Calculated properties

Formula & Space group & System & expt. & Theory & Remark & Result \\
\hline
ZrSi2-type titanium digermanide & - & (0 1 0) facet & - & r2SCAN & - & γ_surf 1.32 J/m^2 \\
Nb8Ru & I4/mmm & - & - & linear response in r2SCAN & - & electron-phonon interaction constant λ 0.71 \\
cadmium hafnate & R-3 & - & - & r2SCAN & - & shear modulus μ 51 GPa; modulus of elasticity 138 GPa \\
La3O6Tb & R-3 & - & - & HSE06 & 4f levels left out & calculated band gap 5.31 eV \\
ScGaO3 & P63cm & - & - & r2SCAN+rVV10 & - & calculated band gap 3.93 eV \\
MgZnTe2 & I-42d & - & - & r2SCAN+rVV10 & - & crystallographic density D_x 4.66 g/cm³; E_compound − E_competing phases 16 meV atom⁻¹; cohesive energy per atom 2.89 eV per atom \\
clinopyroxene CaGe2O6Zn & C2/c & - & volume 12.01 Å³/atom (298 K, diffraction) & HSE06 & - & atomic volume 12.1 Å3/atom \\
Ge8Ni5Sc9 & Immm & (0 1 2) facet, nonmagnetic calculation & - & r2SCAN & - & γ_surf 1.63 J/m^2 \\
CaO4Ti2 & Cmcm & - & - & G0W0@r2SCAN & - & G0W0/r2SCAN relative band narrowing at E_F 6 %; occupied quasiparticle bandwidth from one-shot GW on r2SCAN 1.90 eV; G_0W_0(r²SCAN) QP spectral weight Z at the Fermi energy 0.528 \\
TaNb4Sb4 & I4/m & - & - & r2SCAN+rVV10 & - & enthalpy of formation -0.37 eV per atom \\
Sc2S3 & Fddd & - & - & Boltzmann equation in r2SCAN+rVV10 & - & fraction of the phonon thermal conductivity carried by interband tunneling at room temperature (r2SCAN BTE) 6.41 %; lattice thermal conductivity anisotropy κ_max/κ_min at room temperature (dispersion-corrected r2SCAN) 1.08; minimum over directions of the lattice thermal conductivity (LTC) at room temperature using r²SCAN with a dispersion correction 5.65 W/(m·K); mean fractional phonon linewidth ⟨Γ/ω⟩ at room temperature from vdW-corrected r²SCAN 1.1 %; r2SCAN BTE lattice thermal conductivity at room temperature, averaged over x, y and z 5.88 W/(m·K) \\
ZrO2 & P42/nmc & - & static permittivity 26 (tetragonal, ceramic, 298 K, at 100 kHz) & PBE0 & - & total (electronic + ionic) dielectric constant 51.1 \\
Ni11NbO8(BO3)4 & C2/c & - & - & r2SCAN+U & - & bulk modulus K 186 GPa \\
LuMgAg & P-62m & - & - & the bands' velocities (r2SCAN, with PBEsol's spin-orbit correction) & - & r2SCAN plasma frequency 4.42 eV \\
BaMgScF7 & P21/c & - & - & r2SCAN+U & - & atomic volume 13.5 Å3/atom \\
Cd2InNaS4 & Cm & - & - & HSE06 & - & atomic volume 26.1 Å3/atom \\
Ni7InAs2 & I4/mmm & - & - & r2SCAN+rVV10 & - & magnetic moment 0.00 μB/atom \\
PtCd & P4/mmm & - & - & r2SCAN & - & atomic volume 17.0 Å3/atom \\
InSSc2 & R-3m & - & - & r2SCAN & - & bulk modulus K 81 GPa \\
CaRhCu & Pnma & - & - & r2SCAN & - & crystallographic density D_x 6.31 g/cm³; E_compound − E_competing phases 184 meV atom⁻¹; cohesive energy per atom 3.97 eV per atom; density of states at the Fermi level 0.58 per eV per atom \\
TiNbAlC & P63mc & - & - & Meep, on r2SCAN & - & 365 nm extinction ratio as a wire-grid polarizer 33.4 dB; wire-grid transmittance T at λ = 365 nm 64 % \\
SrTa2Ir2 & I4/mmm & - & - & r2SCAN & - & atomic volume 21.3 Å3/atom \\
germanium diarsenide & Pbam & - & band gap 1.06 eV & HSE06 & - & calculated band gap 1.30 eV \\
ReTi2 & P-3m1 & - & - & r2SCAN & - & crystallographic density D_x 9.97 g/cm³; E_compound − E_competing phases 4 meV atom⁻¹; density of states at the Fermi level 0.85 per eV per atom \\